{"compound": "tetragonal SnO", "system": "+3% (001) biaxial strain", "method": "PBE", "calculated smallest direct gap [eV]": 1.841, "expt.": "unstrained SnO (P4/nmm): smallest direct gap 2.5 eV"}
{"compound": "SiC3", "space_group": "No. 115", "method": "HSE06@PBE", "calculated smallest direct gap [eV]": 2.839}
{"compound": "MoWSe4", "space_group": "No. 187", "system": "-0.8% (0001) biaxial strain", "method": "PBE0@PBE", "calculated smallest direct gap [eV]": 2.743, "expt.": "unstrained MoWSe4 (alloy, P63/mmc): smallest direct gap 1.6 eV (80 K, reflectance)"}
{"compound": "TaAlO4", "space_group": "No. 119", "system": "-1% (001) biaxial strain", "method": "GW (G₀W₀@PBE)", "calculated smallest direct gap [eV]": 4.119}